Within SevenNet-l3i5 (machine-learned potential), Cs2Tl2I3Cl3 in R3m (+1% biaxial strain in the (0001) plane, other dimensions held) is found to have a total energy per atom referenced to zero strain of 0.770 meV atom⁻¹ and a mean biaxial stress (tension positive) of 0.282 GPa.
Within PBEsol+SOC, LiNi2Sn in Fm-3m is found to have a density of states N(E) averaged over approximately EF ± 0.2 eV of 0.641 states/eV per atom and a ⟨vF⟩ of 5.155 10⁵ m/s.
WVGeSi₃ in Cm, #8 was studied in PET-MAD-S 1.6 (machine-learned potential), where its V/N equals 13.3 Å^3/atom.
ditantalum pentoxide in Pmmn, #59 was studied in DFT-PBE, where its unit-cell edge length a equals 3.871 Å, its b-axis length equals 13.13 Å, its lattice parameter c equals 3.898 Å, its crystallographic density Dx equals 7.412 g/cm³, its average nearest-neighbor distance ⟨dNN⟩ equals 1.930 Å and its d_min(Ta–any atom) equals 1.897 Å. In the lab, Ta2O5 (phase not stated) shows a density of 8.2 g/cm³ (printed as specific gravity).
Within HSE06@PBE, ordered Ga₀.₅Al₀.₅N in P3m1, #156 ((0001) biaxial strain, ε = +1.5%) is found to have a calculated electronic band gap of 3.98 eV.
Within revPBE, ZrS in P63/mmc is found to have a V/N of 17.9 Å^3/atom. In experiments on ZrS (P4/nmm), the volume is 19.88 Å³/atom (diffraction).
LiZr₄N₄Cl₄ in R-3m, #166 ((0001) biaxial strain, ε = -1.5%) was studied in PBE+D3(BJ), where its unit-cell edge length a equals 3.583 Å, its lattice parameter c equals 56.73 Å, its crystallographic density Dx equals 4.500 g/cm³, its average nearest-neighbor distance ⟨dNN⟩ equals 2.289 Å, its shortest Zr–neighbor distance in the first coordination shell equals 2.084 Å and its longest Zr–neighbour distance in the first coordination sphere equals 2.257 Å.
Within DFT-r2SCAN, BiAlO3 in Imma is found to have a crystallographic density Dx of 8.752 g/cm³, an average nearest-neighbor distance ⟨dNN⟩ of 2.015 Å, a unit-cell edge length a of 5.326 Å, a b-axis length of 7.528 Å, a lattice parameter c of 5.375 Å and an average Bi-site bond length (12 nearest neighbors) of 2.680 Å. Experiment gives BiAlO3 (perovskite, R3c) a density of 8.201 g/cm³ (from unit-cell volume).